First-principles data

1. TmAgTe2 (11-20) surface [P3m1]: the study of adsorption in HSE06 (starting from r2SCAN+rVV10's structures) (remark: at this coverage) adsorption energy E_ads of H at the HSE06 level 1.45 eV
2. Ag2InGaTe2Se2 [C2]: DD-RSH-CAM with spin-orbit coupling calculated bandgap energy 1.3 eV
3. Ba2CuZn [Amm2]: r²SCAN mean atomic volume 37 Å3/atom
4. Zr4AlC3 [P63/mmc]: LDA mean atomic volume 15 Å3/atom
5. wurtzite GaN [P63mc], atoms: as cut, against: CdTe: G0W0 from r2SCAN calculated G0W0 band gap 3.51 eV; vs experiment: band gap 3.42 eV (direct)
6. CaRuO4 [Pbcn]: r²SCAN largest site-resolved magnetic moment 0.85 μB, magnetic polarization J 0.00 T, E(lowest non-FM order) − E(FM) -21 meV per magnetic atom
7. CaNb2O4 [Pbcm]: r2SCAN+rVV10 mean atomic volume 12 Å3/atom; vs experiment: volume 12.55 Å³/atom (diffraction)
8. orthorhombic ZnSnN2 [Pna21], (010) surface, atoms: as cut: r2SCAN+rVV10 E_vac − E_VBM (semilocal DFT) 5.47 eV, E_vac − E_CBM (semilocal DFT) 4.95 eV
9. barium antimonate [P-31m]: r²SCAN single-particle level of the hole polaron measured from the VBM 2.65 eV, self-trapping energy for holes 0.985 eV
10. CeCu2Ge2 (1 1 2) surface [I4/mmm]: r²SCAN E_surf 1.3 J/m2
11. niobium diselenide [P63/mmc]: vdW-DF-cx sliding energy barrier 4.28 meV Å⁻², energy barrier for interlayer sliding at the more resistant gap if two exist 4.28 meV Å⁻²
12. Ag2PdPt3S8 [P2/m], wavelength: 589: HSE06 with independent particles, at long wavelengths long-wavelength refractive index (HSE06-IPA) 3.57, Δn(ω→0) (IPA on HSE06 bands) 0.392
13. Ti2Pd5Pt5 [C2/m]: r²SCAN magnetic moment 0.0 μ_B/atom
14. Co2NbGa [P4/mmm]: r2SCAN+rVV10 largest site-resolved magnetic moment 1.17 μB, magnetic polarization J 0.46 T, absolute value of the spin polarization at EF 94 %, E(lowest non-FM order) − E(FM) 46 meV per magnetic atom; vs experiment: Co2NbGa (Fm-3m): saturation moment per atom 0.4525 μB (5 K, SQUID magnetometry)
15. Ag2CdSiTeS3 [Cm]: G0W0 from r2SCAN (with r2SCAN's spin-orbit coupling added) calculated minimum direct band gap (G0W0+SOC) 1.85 eV, calculated minimum direct gap minus fundamental gap from G0W0 with spin-orbit coupling 0.18 eV
16. 1T-MoS2 [P-3m1], (20-21) surface: r2SCAN+rVV10 (remark: perhaps lowered by a distortion) E_surf 0.4 J/m2
17. Y3Te2Se [C2/m]: PBEsol incompressibility 72 GPa
18. zirconium trisulfide (1 0 1) surface [P21/m]: r2SCAN+D4 E_surf 0.4 J/m2
19. GeAsTe2 [P4/mmm], interstitial He (He_i): r2SCAN+rVV10 He binding energy (one added atom) -1.09 eV, volume change on inserting one He atom 15.0 Å^3, ΔM_tot of the cell on adding one He atom 0.00 μB
20. UMn4Al8 [I4/mmm]: r²SCAN root mean square Fermi velocity 4.23 10⁵ m/s
21. K3Ag3As2 [R-3m]: DD-RSH-CAM with spin-orbit coupling calculated bandgap energy 2.0 eV
22. Na2ZnSnS4 [Pc]: r²SCAN single-particle level of the hole polaron measured from the VBM 0.93 eV, self-trapping energy for holes 0.21 eV
23. HoPtIn [P-62m]: r²SCAN incompressibility 113 GPa
24. KHg [P-1]: r²SCAN incompressibility 11 GPa
25. Bi4O4Se3 [Amm2]: r²SCAN magnetic moment 0.0 μ_B/atom
26. BaTi6O13 [P-1]: r²SCAN calculated lowest direct bandgap 3.17 eV
27. Zr2V2C3 [C2/m]: r²SCAN G 135 GPa, tensile modulus 333 GPa
28. KTb2CuS4 [Cmcm]: the study of doping limits (r2SCAN, against HSE06's band edges) n-type doping limit below the conduction band minimum 0.09 eV, p-type doping limit above the VBM -0.22 eV
29. Cu3SiO4 [I-42m]: r2SCAN+U+rVV10 largest site-resolved magnetic moment 0.55 μB, magnetic polarization J 0.00 T, E(lowest non-FM order) − E(FM) -4 meV per magnetic atom
30. ZnAlSbTe [Pmn21]: the study of doping limits (r2SCAN+rVV10, against HSE06's band edges) p-type doping limit above the VBM 0.05 eV, n-type doping limit below the conduction band minimum 0.86 eV
31. Mg2CdSe3 [Cc]: r²SCAN mean atomic volume 27 Å3/atom
32. Y4Ga2O [I4/mmm]: r²SCAN incompressibility 78 GPa